Rb₃RhH₆ in Fm-3m was studied in AM05 (remark: without LO-TO splitting), where its highest zone-center phonon equals 1914 cm-1.
FeMn₃Ni₃ in R3m (+0.8% uniaxial strain along [0001]) was studied in DFT-PBEsol, where its density of states within about 0.2 eV of the Fermi level equals 1.526 states/eV per atom, its energy relative to the unstrained cell equals 0.973 meV/atom and its uniaxial stress, positive in tension equals 3.639 GPa.
K₂CuAgHf₂O₆ in Amm2 was studied in DFT-r2SCAN, where its onset of strong absorption (10 per μm) equals 3.340 eV, its reflectance at 589 nm equals 13.47 %, its refractive index at 589 nm equals 2.159, its extinction coefficient at 589 nm equals 0.000, its refractive index at 193 nm equals 1.927 and its extinction coefficient at 193 nm equals 0.766.
rutile MgF2 in P42/mnm (+3% biaxial strain in the (110) plane, other dimensions held) was studied in DFT-PBEsol, where its lowest optical phonon at the zone centre (negative if imaginary) equals 104.0 cm⁻¹, its mean electronic relative permittivity equals 2.031 and its long-wavelength refractive index (mean over directions) equals 1.425. When unstrained MgF2 (P42/mnm) is measured, the refractive index is 1.39 (at 633 nm). When unstrained MgF2 (rutile, P42/mnm) is measured, the electronic permittivity is 1.91.
Within DFT-r2SCAN, ordered Sr₀.₂₅Ca₁.₇₅Ni in P1 (+3% biaxial strain in the (100) plane) is found to have a calculated band gap of 0.00 eV.
Sc₅RuAu₄ in P4/mmm was studied in PET-OMat-S (machine-learned potential), where its lowest optical phonon at the zone centre (negative if imaginary) equals 37.98 cm⁻¹.
Within DFT-HSE06, ZnSe is found to have a calculated smallest direct gap of 2.502 eV. In the lab, ZnSe (F-43m) shows a band gap of 2.58 eV (298 K, direct).
Within OFR2, Ni₃Au₄ in I4/mmm is found to have a density of states within about 0.2 eV of the Fermi level of 0.856 states/eV per atom, a spin polarisation near the Fermi level of -36.58 % and a largest spin moment on one atom of 0.555 μB.
TaZr2SiGe in Pmc21 was studied in PET-MAD-S 1.6 (machine-learned potential), where its shear modulus (Hill average) equals 93.62 GPa, its Young's modulus (Hill average) equals 226.9 GPa, its Poisson's ratio (Hill average) equals 0.212, its longitudinal speed of sound in a polycrystal equals 5.467 km/s, its transverse speed of sound in a polycrystal equals 3.305 km/s and its elastic Debye temperature equals 415.2 K.
Within DFT (LDA), WMnFeZn in F-43m is found to have a density of states within about 0.2 eV of the Fermi level of 1.073 states/eV per atom, a mean Fermi velocity of 1.834 10⁵ m/s, a spin polarisation near the Fermi level of -50.44 % and a largest spin moment on one atom of 0.449 μB.
Within DFT-r2SCAN, Ti3Fe2Pd in P4/mmm (+3% biaxial strain in the (001) plane) (remark: doubtful) is found to have an energy relative to the unstrained cell of 17.98 meV/atom.
SrCrO₂ in P4/mmm was studied in DFT-PBEsol (remark: not the ground state), where its density of states within about 0.2 eV of the Fermi level equals 0.734 states/eV per atom, its mean Fermi velocity equals 2.219 10⁵ m/s, its spin polarisation near the Fermi level equals 71.94 %, its shear modulus (Hill average) equals 67.33 GPa, its Young's modulus (Hill average) equals 170.1 GPa and its elastic constant C11 equals 235.4 GPa.
Hf₄Ag₃PdCu₄ in Fmm2 was studied in SOGGA, where its density of states within about 0.4 eV of the Fermi level equals 0.456 states/eV per atom.
Within DFT-HSE06, WAgCoCu in F-43m (remark: doubtful) is found to have a density of states within about 0.2 eV of the Fermi level of 0.403 states/eV per atom and a largest spin moment on one atom of 2.002 μB.
CaIrPb₂ in Cmcm (-1% biaxial strain in the (001) plane) was studied in DFT-HSE06, where its volume equals 23.9 Å³/atom.
YFeIn in C2/m (at 8 GPa) was studied in DFT-r2SCAN, where its magnetic moment equals 0.36 μB/atom.
WV₂O₆ in C2 (spins ferromagnetic) was studied in DFT-r2SCAN, where its density of states within about 0.2 eV of the Fermi level equals 0.167 states/eV per atom, its spin polarisation near the Fermi level equals 93.32 % and its largest spin moment on one atom equals 1.630 μB. In experiments on WV2O6 (P42/mnm), the ordered moment is 0.9 μB (for V, neutron powder diffraction).
ordered Hg₀.₄Cd₀.₆Se in R3m (on the lattice of Hg2Zn3Se5) was studied in DFT-HSE06, where its calculated band gap equals 0.83 eV.
Within DFT-r2SCAN, SrRh₄P₃ in P4/mmm is found to have a lattice constant a of 3.920 Å, a lattice constant c of 8.668 Å, a density of 7.381 g/cm³, a mean distance to the nearest neighbour of 2.444 Å, a shortest distance from P to its first shell of neighbours of 2.316 Å and a longest distance from P to its first shell of neighbours of 2.416 Å.
Within MVS, TiMnFePt in Pmmm (-1.2% uniaxial strain along [001]) (remark: doubtful) is found to have a magnetic moment of 1.21 μB/atom.
Si7C5Ge2 in R3m was studied in r2SCAN+rVV10, where its lattice constant a equals 3.026 Å, its lattice constant c equals 70.11 Å, its density equals 3.601 g/cm³, its mean distance to the nearest neighbour equals 1.957 Å, its shortest distance from C to its first shell of neighbours equals 1.856 Å and its longest distance from C to its first shell of neighbours equals 1.904 Å.
SrOsFeS₆ in P-31m was studied in DFT-r2SCAN (remark: doubtful: it includes the strain energy of another functional's geometry), where its formation energy equals -0.52 eV/atom.
K₂Li₄LuScSb₄ in C2/m was studied in DFT-HSE06, where its calculated smallest direct gap equals 1.008 eV.
Within DFT-PBEsol, BaSbAsO₆ in P-31m is found to have a formation energy of -1.83 eV/atom.
Within PET-OMAD-S (machine-learned potential), Ca₄ZnCu₅Sn₂ in Amm2 is found to have a formation energy of -0.30 eV/atom.
Ca₂Rh₂Zn in Immm was studied in MACE-MPA-0 (machine-learned potential), where its bulk modulus equals 63 GPa.
Within DFT (LDA), CoNi₇ in P-6m2 is found to have an orbital moment of the most magnetic element of 0.082 μB, a Poisson's ratio (Hill average) of 0.330, a longitudinal speed of sound in a polycrystal of 6.306 km/s, a transverse speed of sound in a polycrystal of 3.177 km/s and an elastic Debye temperature of 491.2 K.
Co3Ga in Fm-3m was studied in DFT-r2SCAN, where its lattice constant a equals 5.673 Å, its density equals 8.967 g/cm³ and its mean distance to the nearest neighbour equals 2.457 Å.
Within MACE-MPA-0 (machine-learned potential), K₂InBiBr₆ in R3 is found to have an elastic constant C44 of 6.44 GPa, a Poisson's ratio (Hill average) of 0.355, a longitudinal speed of sound in a polycrystal of 2.490 km/s, a transverse speed of sound in a polycrystal of 1.180 km/s and an elastic Debye temperature of 114.6 K.
Sc2Ga4AlInO12 in C2 (+1% uniaxial strain along [100]) was studied in GLLB-SC (remark: doubtful: the differences between the cells may be largely numerical noise or rounding), where its hole mass (harmonic mean over directions) equals 2.638 m_e.
TaIr₃Al₂ in P4/mmm was studied in SCAN (remark: doubtful: it includes the strain energy of another functional's geometry), where its formation energy equals -1.08 eV/atom.
Rh₂Al₃ in P-3m1 was studied in LAK (remark: doubtful: it includes the strain energy of another functional's geometry), where its formation energy equals -0.83 eV/atom.